Li4SiGeS6 in Cm, no. 8, under biaxial strain of +3% in the (001) plane | HSE06 hybrid DFT | theoretical smallest direct gap 2.451 eV | energy relative to the unstrained cell 7.733 meV/atom | mean in-plane stress, positive in tension 2.077 GPa
CsKCa2As2 in P4mm, no. 99 | MVS | theoretical smallest direct gap 2.375 eV
Ag2S in Cmcm | B1WC | theoretical smallest direct gap 2.101 eV; vs lab value: Ag2S (P21/c): band gap = 0.92 eV (powder, diffuse reflectance spectroscopy)
Lu3CuO6 in P-1, no. 2, uniaxial strain ε = -1.5% along [010] | r2SCAN meta-GGA | theoretical smallest direct gap 1.016 eV
ordered ZnSe0.125Te0.875 in Pmm2, no. 25, +3.6% [100]/[001] shear strain | HSE06 hybrid DFT | theoretical smallest direct gap 1.882 eV | median energy of the optical transitions 5.426 eV
HfZrSn2S8 in P2/m, no. 10, +6.75% [100]/[010] shear strain | SCAN+rVV10 | theoretical smallest direct gap 0.947 eV
Hg3Be5S7Se in P3m1, +0.8% biaxial strain in the (10-10) plane | HSE06 hybrid DFT | theoretical smallest direct gap 1.230 eV | energy relative to the unstrained cell 1.351 meV/atom | mean in-plane stress, positive in tension 1.259 GPa
monoclinic Ba2BiTaO6, uniaxial ε_[010] = -4.5%, ε⊥ = 0 | r2SCAN meta-GGA | theoretical smallest direct gap 2.592 eV; vs lab value: Ba2BiTaO6 (R-3): band gap = 3.2 eV (film, 40 nm, optical absorption)
reidite (ZrSiO4) in I41/a, at 4 GPa | DD-r2SCANH | theoretical smallest direct gap 7.054 eV | median energy of the optical transitions 12.48 eV
CdGeBr4 in C2/m, no. 12 | evGW0@PBEsol | theoretical smallest direct gap 4.083 eV
rock-salt TlCl in Fm-3m, +1% biaxial strain in the (110) plane | HSE06 hybrid DFT | theoretical smallest direct gap 3.352 eV | energy relative to the unstrained cell 0.457 meV/atom | mean in-plane stress, positive in tension 0.260 GPa; vs lab value: unstrained TlCl (CsCl structure, Pm-3m): smallest direct gap = 3.41 eV (4.2 K, X6+ to X6-)
PbSrSc4O8 in P-31m, no. 162 | HSE06 hybrid DFT | theoretical smallest direct gap 4.487 eV
HgZn4S3Se2 in Imm2, no. 44 | OFR2 | theoretical smallest direct gap 1.035 eV
33R-silicon carbide | r2SCAN meta-GGA | theoretical smallest direct gap 3.552 eV; vs lab value: SiC (3C, F-43m): smallest direct gap = 6.0 eV (298 K)
scheelite strontium tungstate in I4_1/a, no. 88, under biaxial strain of -3.6% in the (110) plane | HSE06 hybrid DFT | theoretical smallest direct gap 5.926 eV | energy relative to the unstrained cell 16.18 meV/atom | mean in-plane stress, positive in tension -4.514 GPa
α-gallium oxide | HSE06@PBE | theoretical smallest direct gap 4.602 eV; vs lab value: smallest direct gap = 5.32 eV (corundum)